DFT results

Formula	Symmetry	System	Method	Remark	Result	observed
GaO₃V	#63	-	BEEF-vdW	not the ground state; doubtful: it includes the strain energy of another functional's geometry	heat of formation -1.96 eV per atom	-
Ba₃SSe₂	#164	neutral selenium vacancy (V_Se), 24-atom simulation cell	TASK	-	calculated maximum gap around the Fermi energy 3.148 eV; calculated E_LUMO − E_HOMO 0.216 eV	-
(110)-oriented InPdRhY surface	#216	film 9.4 angstroms in thickness	r²SCAN+D3(BJ)-ATM+SOC	-	E_vac − E_F 3.64 eV	-
W3MoSe8	P-6m2	Te substituting for Se (site 4 of 4), 1 in 24	HSE06+D3(BJ)	-	calculated maximum gap around the Fermi energy 1.295 eV; calculated E_LUMO − E_HOMO 1.295 eV	-
As₃Ga₂In	#25	beryllium at the gallium position (Be_Ga) (site 1 of 3), sublattice concentration 1/8	TASK	-	calculated maximum gap around the Fermi energy 1.241 eV; calculated E_LUMO − E_HOMO 0.000 eV	-
ScIn4N5	Cm	Si substituting for In (site 4 of 4), 1 in 12	LDA	doubtful: it includes the strain energy of another functional's geometry	ΔE_sub -2.40 eV	-
Sb₂Ti₈Zn	#2	neutral antisite zinc on the titanium sublattice (Zn_Ti) (site 1 of 4), 33-atom simulation cell	HSE06	-	density of states within about 0.4 eV of the Fermi energy 0.675 states/eV per atom	-
Ag₆Pt₅	#12	-	PBEsol	-	elastic Debye temperature θ_D 251.9 K	-
Al₄Cu₇Ga	#2	neutral aluminum vacancy (V_Al) (next to 3 Al, 8 Cu and 1 Ga), 24-site supercell, all Δμ = 0 relative to the elemental phases	MACE-MPA-0 (machine-learned potential)	-	formation energy E_f 0.82 eV	-
(100)-oriented ordered Ga₀.₅Al₀.₅P surface	#12	film 19.3 angstroms in thickness	HSE06	-	avg. NN distance r_NN 2.316 angstrom; slab thickness between the outermost nuclei 18.15 angstrom; minimum interatomic distance 2.199 angstrom	-
(110)-oriented F₈Zn₂Zr surface	#12	film 11.2 angstroms in thickness	vdW-DF3-opt2	-	ionization potential 8.88 eV	-
Ba2LaNbO6	C2/m	Rb substituting for Ba, 1 in 6	HSE06	-	calculated maximum gap around the Fermi energy 4.218 eV; calculated E_LUMO − E_HOMO 0.112 eV; total spin moment m_s of the cell 1 μ_B; largest on-site spin moment 0.416 μ_B	-
(001)-oriented GeHfTa surface	#129	film 7.4 angstroms in thickness	HSE06	doubtful: it includes the strain energy of another functional's geometry	surface energy per unit area 2.37 J/m²	-
Fe3PtAl4	P4/mmm	-	BLYP	-	density of states within about 0.4 eV of the Fermi energy 0.780 states/eV per atom; spin polarization P close to the Fermi level -37.51 %; largest on-site spin moment 0.549 μ_B	-
Al₃SnV₁₂	#202	-	r²SCAN	doubtful: the cell and its end members may not have kept one structure	enthalpy of mixing ΔH_mix from the Pm3̄n end members V₃Sn and V₃Al 4.870 meV per atom	-
Pb₆S₅Se	#164	-	PBEsol	-	calculated E_LUMO − E_HOMO 0.187 eV	-
(100)-oriented Ag₂BInS₄ surface	#82	film 11.1 angstroms in thickness	PBEsol	-	calculated band gap 1.10 eV	-
(112̄0)-oriented IrKSe₂ surface	#166	film 9.7 angstroms in thickness	TASK	-	conduction band minimum below the vacuum level 2.57 eV	-
Fe	Fm-3m	-	MEAM (force field)	-	volume 11.8 Å^3/atom	volume = 11.58 Å³/atom (diffraction)
cubic antiperovskite Ca₃GeO	-	zirconium at the calcium position (Zr_Ca), sublattice concentration 1/21	AM05	doubtful: it includes the strain energy of another functional's geometry	ΔE_sub 2.03 eV	-
(0001)-oriented Pd₂Se₃ surface	#167	film 5.5 angstroms in thickness	r²SCAN	-	E_vac − E_F 5.69 eV	-
Ba₃Bi₄Sc₂	#12	-	r²SCAN	-	polycrystalline transverse sound velocity 1.452 km/s; elastic Debye temperature θ_D 141.0 K	-
B₅In₂N₇	#8	-	LDA	-	calculated maximum gap around the Fermi energy 0.485 eV; calculated E_LUMO − E_HOMO 0.485 eV	-
Mg₄O₇Zn₃	#139	silver at the zinc position (Ag_Zn) (site 2 of 2), dopant: Ag, 6.67%	r²SCAN+D3(BJ)-ATM	-	total spin moment m_s of the cell 1 μ_B; largest on-site spin moment 0.413 μ_B	-
Ta3Nb4CN6	I4mm	O substituting for N (site 3 of 6), 8.33% O	r²SCAN	-	lattice parameter along the a axis 3.085 angstrom; cell parameter along the c axis 31.96 angstrom; average nearest-neighbor distance at the 6-coordinate dopant site 2.328 angstrom; volume change per atom 0.613 %	-
AsCdISr	#166	two-dimensional (2D) nanosheet, 2-layer	rVV10	-	calculated band gap 0.51 eV	-
CoCrFeO₄	#74	lead at the iron position (Pb_Fe), sublattice concentration 1/4	PBEsol+DMFT	not the ground state	largest lasting magnetic moment of any d shell in the paramagnetic regime 4.770 μ_B; max. instantaneous d moment 4.793 μ_B	-
Nb₃S₃Se₃Ta	#6	-	PET-OMat-S (machine-learned potential)	-	heat of formation -0.92 eV per atom	-
Zr5Zn4Ga	P4/mmm	(110) surface, 8.7 Å film	SG4	-	density of states within about 0.2 eV of the Fermi energy 0.915 states/eV per atom	-
(001)-oriented Ag₆MgPd₂ surface	#12	film 18.0 angstroms in thickness	PBEsol	-	E_vac − E_F 4.51 eV	-
AuGa2	Fm-3m	-	r²SCAN	-	density of states within about 0.2 eV of the Fermi energy 0.294 states/eV per atom; mean Fermi speed 11.59 10⁵ m/s	-
CaPt₃Sc₂	#123	-	LDA	doubtful: it includes the strain energy of another functional's geometry	heat of formation -1.15 eV per atom	-